DFT results

MgSiP2O8 in Amm2; HSE06@PBE; calculated smallest direct gap: 5.728 eV
CsCl-type CoFe; PBE; volume: 11.5 Å³/atom; vs lab value: volume 11.66 Å³/atom (diffraction)
RbCuMnN2 in P-4m2; PBEsol; density of states within about 0.2 eV of the Fermi level: 0.419 states/eV per atom; spin polarisation near the Fermi level: 79.88 %; largest spin moment on one atom: 2.782 μB
CsRbPtI6 in F-43m; CHGNet 0.3.0 (machine-learned potential); volume: 43.2 Å³/atom
Sn3GeSi2N8 in Pm; MACE-MPA-0 (machine-learned potential); energy of formation: -0.23 eV/atom
AgCuBr2 in R3m, +2.25% uniaxial strain along [0001]; revPBE; volume: 29.1 Å³/atom
Ca2AsF in P-3m1; PBE; volume: 24.2 Å³/atom
Ti3C2Si in P63/mmc, +1.6% biaxial strain in the (0001) plane; PBEsol; volume: 12.0 Å³/atom; vs lab value: unstrained Ti3C2Si (P63/mmc): volume 11.96 Å³/atom (diffraction)